Rb2Mo2O7 (P2_1/c) | r2SCAN+rVV10 | volume 15 Å3/atom; vs measured: Rb2Mo2O7 (Ama2): volume = 17.76 Å³/atom (293 K, diffraction)
NaHSe (P2_1/m) | DFT (r2SCAN) | ion-clamped dielectric constant (r²SCAN) 3.58
KTlPb2Te4 (I-42m) | DFT (r2SCAN) | formation energy from the elements -0.5 eV per atom
Li2SnO2 (P2_1/m) | optB86b-vdW | calculated bandgap 1.7 eV
Li2PbS2 (P-3m1) | r2SCAN+rVV10, with polar phonons by Feynman's polaron | effective mass of the large electron polaron 0.712 mₑ | Fröhlich polaron mass for holes 0.787 mₑ
CaTiO3 (R3c) | r2SCAN, static, by perturbation theory | powder-averaged static SHG coefficient 11.03 pm/V | maximum co-polarised NLO coefficient d in the static limit 18.92 pm/V
2H-CuAlO2 (P63/mmc) | DD-r2SCANH with spin-orbit coupling | calculated bandgap 4.0 eV
Ca2ZnWN4 (P2_1/m) | DFT (r2SCAN) | volume 13 Å3/atom
ordered Mg0.5Hg0.5PS3 (R3) | r2SCAN+rVV10 | theoretical density 3.72 g/cm³ | E_hull (compound itself excluded from the hull) 11 meV/atom
Ag3Tl7 (P6_3mc) | DFT (r2SCAN) | calculated bandgap 0.0 eV
BaAg2InSn (I4mm) | DFT (r2SCAN) | volume 27 Å3/atom
Y3H4Cl2 (P-3m1) | DFT (PBE) | theoretical density 3.58 g/cm³ | E_hull (compound itself excluded from the hull) -2 meV/atom | atomization energy per atom 3.94 eV per atom | D(E_F) 0.17 per eV per atom
SnI2 (Pnma) | r2SCAN+rVV10 | pressure dependence of the mean index of refraction d⟨n⟩/dP 117.45 10⁻³ per GPa | maximum stress-optic constant C 173.9 per TPa | max. AOFM for longitudinal acoustic waves 609.42 10⁻¹⁵ s³/kg | max. Brillouin FOM (n⁷p²/ρv) 5985 10⁻⁹ m² s/kg
PaNS (P4/nmm) | r2SCAN+D4 | electron band mass 0.87 mₑ
NaNbTeS (R3m), temperature: 300 | Boltzmann equation in r2SCAN | orientation-averaged phonon thermal conductivity at 300 K from r²SCAN Boltzmann transport calculations 7.44 W m⁻¹ K⁻¹
ZnRhIrO4 (Imma), temperature: 300 | Boltzmann equation in PET-MAD, on a structure that the potential relaxed and DFT didn't | proportion of lattice thermal conductivity due to interband phonon tunnelling at 300 K (Boltzmann transport, machine-learned interatomic potential) 1 % | relative weight of the four-phonon channel in the scattering of phonons that carry heat, from MLIP-based Boltzmann transport at 300 K 7 % | phonon MFP at 50% of cumulative κ_L at 300 K from the Boltzmann transport equation with an MLIP 113.8 nm
OsSn2 (Fm-3m) | DFT (r2SCAN) | calculated bandgap 0.0 eV
Ag2Cd5In4Se12 (P2_1) | r2SCAN+rVV10, averaged at 300 K | direction-averaged hole mass 1.80 mₑ
Hg3SnF6 (P-1) | hybrid DFT (HSE06) | calculated bandgap 2.9 eV
K2Pd3S4 (Fddd), temperature: 300 | Boltzmann equation in PET-MAD, on a structure that the potential relaxed and DFT didn't | mean LTC at 300 K (phonon Boltzmann equation, machine-learned force field) 1.05 W m⁻¹ K⁻¹ | largest eigenvalue of the κ_l tensor at 300 K (MLIP + BTE) 1.46 W m⁻¹ K⁻¹ | lowest directional lattice thermal conductivity at 300 K from the Boltzmann transport equation with a machine-learning interatomic potential 0.31 W m⁻¹ K⁻¹ | max-to-min anisotropy ratio of the phonon thermal conductivity at 300 K from BTE calculations with a machine-learned force field 4.74 | orientation-averaged phonon thermal conductivity at 300 K excluding phonon-isotope scattering (BTE with MLIP force constants) 1.06 W m⁻¹ K⁻¹ | mean ratio of phonon linewidth to phonon frequency at 300 K from the Boltzmann equation with MLIP force constants 3.3 %
NiSc6Cl10 (P-1) | r2SCAN+rVV10 with independent particles and HSE06's gap | ion-clamped dielectric constant within the independent-particle approximation (IPA) 7.08 | variation of the optical absorption onset with polarisation 0.11 eV | maximum theoretical power conversion efficiency (PCE) of a solar absorber layer 30 nm thick 16.8 % | linear absorption coefficient at a wavelength of 589 nm 13.19 per μm
BaSrH3 (P3m1) | DFT (r2SCAN) | max. atomic moment 0.04 μ_B | magnetization 0.06 T | magnitude of the spin polarisation P at the Fermi energy 39 % | min(E_non-FM) − E_FM 21.2 meV per magnetic atom
Cs2S2O7 (C2) | DFT (r2SCAN) | volume 21 Å3/atom
Na3Li2IO6 (C2/m) | DFT (r2SCAN) (remark: without LO-TO splitting) | highest Γ-point phonon frequency 674 1/cm
La4Yb (R-3m) | DFT (LDA) | volume 32 Å3/atom
PbSn2O6 (Cm) | DFT (r2SCAN) | volume 13 Å3/atom
GeH2 (Pnma) | hybrid DFT (HSE06) | calculated bandgap 3.4 eV
MnGeTe2 (P4/mmm) | r2SCAN+rVV10 | theoretical density 6.31 g/cm³ | E_hull (compound itself excluded from the hull) 42 meV/atom | atomization energy per atom 3.40 eV per atom | D(E_F) 0.00 per eV per atom
FeRh3 (P6_3/mmc) | DFT (r2SCAN) | max. atomic moment 3.36 μ_B | magnetization 0.00 T | magnitude of the spin polarisation P at the Fermi energy 0.0 % | min(E_non-FM) − E_FM -74 meV per magnetic atom
Na2SO4·H2O (P1) | DFT (PBEsol) | maximum longitudinal piezoelectric stress coefficient 0.25 C m⁻² | largest d_33 over all crystal orientations 10.7 pC/N | maximum longitudinal piezoelectric voltage coefficient 227.2 mV m/N | maximum shear-mode piezoelectric charge coefficient 23.2 pC/N | hydrostatic piezoelectric coefficient d_h 2.6 pC/N | maximum thickness-extensional electromechanical coupling k_t² 3.9 %
PaScOs2 (Fm-3m) | DFT (r2SCAN) | volume 19 Å3/atom
Y2C electride (R-3m) | r2SCAN+rVV10 | ω_p (maximum over directions) 2.80 eV | mean plasma frequency ω_p,∥ parallel to the layers 2.80 eV